Simulation summary

When Fe1 Li4 Mn1 O6 (C2) is calculated with r2SCAN+U shifted to the HSE06 gap, the refractive index at 589 nm (at 36° from c) is 1.60, the refractive index at 589 nm (along b) is 2.08 and the refractive index at 589 nm (at 18° from a) is 2.53.

When aluminum monotelluride (R3̄m) is calculated with r2SCAN+rVV10 shifted to the HSE06 gap, the refractive index at 589 nm (across c) is 3.06 and the refractive index at 589 nm (along c) is 2.95.

We ran r2SCAN meta-GGA on La2Ni4CuGa3 (P-4m2) and found that its permittivity at 633 nm (ε1) is -7.9 and its permittivity at 633 nm (ε2) is 19.

When Cl6 Cu1 Fe2 (Cc) is calculated with r2SCAN+U+rVV10, the net moment is 0.00 μB per atom.

We ran r2SCAN meta-GGA on As3 Ga1 Se4 Y8 (R3̄m) and found that its electrons per atom (filled shells, Y 4d) is 2.0, its electrons per atom (filled shells, Ga 4s) is 1.2, its band centre from the Fermi level (filled shells, Ga 4s) is -6.14 eV, its electrons per atom (filled shells, Ga 4p) is 2.6, its band centre from the Fermi level (filled shells, Ga 4p) is -1.18 eV and its electrons per atom (filled shells, As 4s) is 1.5.

We ran r2SCAN meta-GGA on Al1 V1 (P2₁/m) and found that its volume is 14.7 Å³ per atom.

We ran r2SCAN meta-GGA on Au2 Ba1 Sn2 (I4/mmm) and found that its volume is 26.5 Å³ per atom. In the lab, Au2 Ba1 Sn2 (P4/nmm) shows a volume of 25.76 Å³/atom (273 K, diffraction).

We ran r2SCAN+rVV10 on Mg5 Mn1 Sb4 (P3m1) and found that its elastic constant (C11) is 83.1 GPa, its elastic constant (C12) is 41.2 GPa, its elastic constant (C13) is 24.5 GPa, its elastic constant (C33) is 89.6 GPa, its elastic constant (C44) is 17.9 GPa and its elastic constant (C14) is -4.5 GPa.

We ran r2SCAN meta-GGA on Al6 Au1 Ni5 (Cmmm) and found that its electrons per atom (filled shells, Ni 3d) is 9.0, its band centre from the Fermi level (filled shells, Ni 3d) is -2.31 eV, its electrons per atom (filled shells, Au 5d) is 9.5, its band centre from the Fermi level (filled shells, Au 5d) is -6.70 eV, its electrons per atom (filled shells, Al 3p) is 2.4 and its band centre from the Fermi level (filled shells, Al 3p) is -4.69 eV.

We ran r2SCAN+rVV10 on La5 Ru1 Se4 (I4/m) and found that its energy of formation is -1.84 eV per atom.

When Al1 Rh1 Ru1 Sc1 (Pmmm) is calculated with r2SCAN meta-GGA, the permittivity at 633 nm (ε1) is 7.0 and the permittivity at 633 nm (ε2) is 15.

We ran r2SCAN meta-GGA on Hf4CP2N (P-3m1) and found that its mean interband ε2 from 800 to 2500 nm is 19.